crystal; space group; case; theory; result; experiment
Lu2Si2O7; C2/m; +1.12% shear strain between [001] and [010]; r2SCAN+rVV10+SOC; computed smallest direct gap 5.122 eV; unstrained Lu2Si2O7 (C2/m): optical gap 7.15 eV (10 K, exciton peak in synchrotron VUV luminescence excitation)
NaScAs2O7; C2; -; HSE; computed smallest direct gap 5.833 eV; -
indium gallium nitride In4GaN5; I4/m; -; r²SCAN; computed smallest direct gap 1.401 eV; Ga0.2In0.8N (alloy, P63mc): band gap 0.98 eV (film, 10 K, photoluminescence)
HgGeS; P3m1; -; HSE; computed smallest direct gap 1.722 eV; -
monoclinic AlNbO4; C2/m; +1.5% shear strain between [100] and [010]; OFR2; computed smallest direct gap 3.954 eV; -
lanthanum vanadium sulfide LaVS4; I41/a; -; HSE; computed smallest direct gap 1.640 eV; -
fluorite-type tin dioxide; -; -; r2SCAN+SOC; computed smallest direct gap 2.177 eV; SnO2 (P42/mnm): band gap 3.5 eV (approximate)
zincblende beryllium sulfide; -; -1.5% equibiaxial strain in (111); HSE; "computed smallest direct gap 6.543 eV; mh* (harmonic average over directions) 0.440 m₀; energy relative to the unstrained structure 5.033 meV per atom; average of the two in-plane principal stresses (tension taken as positive) -3.825 GPa"; -